formula & method & result & lab value \\
\hline
β-mercury(II) chromate & HSE & computed band gap 2.74 eV & - \\
rutile germanium(IV) oxide & r²SCAN & volume 9.3 Å³/atom & volume = 9.21 Å³/atom (diffraction) \\